DFT results

At the LDA level, rock-salt cadmium(II) sulfide in Fm-3m shows a volume of 19.1 Å³/atom. In experiments on CdS (F-43m), the volume is 24.81 Å³/atom (diffraction).
At the EAM (force field) level, Fe<sub>2</sub>CoNi in Pmmm shows a volume of 11.4 Å³/atom.
At the GGA-PBEsol level, ordered Al<sub>0.5</sub>In<sub>0.5</sub>Sb in P-4m2 shows a volume of 31.8 Å³/atom.
At the PET-OMat-S (machine-learned potential) level, InGaNAs in Pmm2 shows a volume of 19.5 Å³/atom.
According to GGA-PBE, Ni (nickel) in Fm-3m has a volume of 10.9 Å³/atom. When Ni (Fm-3m) is measured, the volume is 10.94 Å³/atom (diffraction).
According to PET-OMAD-S (machine-learned potential), GePb<sub>2</sub> in I-4m2 has a volume of 34.8 Å³/atom.
According to PET-OMAD-S (machine-learned potential), ordered Mg<sub>0.25</sub>Zn<sub>0.75</sub>O in R-3m has a volume of 9.6 Å³/atom.
At the r²SCAN level, SrBiSbO<sub>6</sub> in P312 shows a volume of 15.3 Å³/atom.
According to GGA-PBEsol, HfZr<sub>3</sub>C<sub>2</sub>Si<sub>2</sub> in Pm has a volume of 14.2 Å³/atom.
At the GGA-PBEsol level, B2 AgCd shows a volume of 18.2 Å³/atom. As measured, AgCd (Pm-3m) has a volume of 18.46 Å³/atom (diffraction).
At the GGA-PBEsol level, CaMnSn in P4/nmm (remark: not the ground state) shows a volume of 23.7 Å³/atom. Measurements on CaMnSn (P4/nmm) find a volume of 25.16 Å³/atom (diffraction).
At the LDA level, SnGe2O6 in C2 shows a volume of 13.7 Å³/atom.
According to GGA-PBEsol, ordered Sb<sub>2</sub>Se<sub>1.5</sub>Te<sub>1.5</sub> in Cm has a volume of 28.5 Å³/atom.
According to PET-OMAD-S (machine-learned potential), Nb<sub>2</sub>CN in R-3m has a volume of 10.8 Å³/atom.
According to GGA-PBE, alpha-spodumene (LiAlSi<sub>2</sub>O<sub>6</sub>) has a volume of 10.1 Å³/atom. Experimentally, it has a volume of 9.76 Å³/atom (298 K, diffraction).
At the LDA level, ordered GeS<sub>0.5</sub>Se<sub>0.5</sub> in P2<sub>1</sub>/m shows a volume of 20.4 Å³/atom.
At the AM05 level, MgZnTe2 in P3m1 shows a volume of 30.9 Å³/atom.
At the GGA-PBEsol level, In2AlAs2Sb in Imm2 shows a volume of 28.4 Å³/atom.
According to MACE-MPA-0+D3(BJ) (machine-learned potential), Ga4TeSe3 in Cm has a volume of 25.7 Å³/atom.
At the PET-OMAD-S (machine-learned potential) level, ordered Hf<sub>0.5</sub>Zr<sub>0.5</sub>N in Pmmn shows a volume of 11.5 Å³/atom.
At the MACE-MPA-0 (machine-learned potential) level, ordered SnS<sub>0.5</sub>Se<sub>0.5</sub> in R-3m shows a volume of 26.4 Å³/atom.
According to PET-MAD-S 1.6 (machine-learned potential), Pb<sub>4</sub>SnSe<sub>5</sub> in I4/mmm has a volume of 29.2 Å³/atom.
At the GGA-PBEsol level, Ga<sub>2</sub>AlP<sub>3</sub> in Imm2 shows a volume of 20.2 Å³/atom.
According to SevenNet-l3i5 (machine-learned potential), LaYTaNbO<sub>8</sub> in P2 has a volume of 13.4 Å³/atom.
At the MACE-MPA-0+D3(BJ) (machine-learned potential) level, In<sub>2</sub>GaSe<sub>2</sub>S in Cm shows a volume of 27.5 Å³/atom.
At the GGA-PBE level, TiTaSi<sub>4</sub> in Amm2 shows a volume of 14.7 Å³/atom.
At the PET-OMat-S (machine-learned potential) level, ordered Zn<sub>0.25</sub>Cd<sub>0.75</sub>As<sub>2</sub> in C222 shows a volume of 25.5 Å³/atom.
According to PET-OMat-S (machine-learned potential), L12 scandium trialuminide has a volume of 17.3 Å³/atom.
According to MACE-MPA-0 (machine-learned potential), CoNiAl<sub>2</sub> in Cmcm has a volume of 11.8 Å³/atom.
At the PET-OMat-S (machine-learned potential) level, Hf<sub>2</sub>TaW<sub>2</sub>C<sub>5</sub> in C2/m shows a volume of 11.4 Å³/atom.
At the PET-MAD-S 1.6 (machine-learned potential) level, YAlIn<sub>2</sub> in P4/mmm shows a volume of 22.6 Å³/atom.
According to PET-OMat-S (machine-learned potential), ordered CoGe<sub>0.4</sub>Si<sub>0.6</sub> in C2/m has a volume of 11.6 Å³/atom.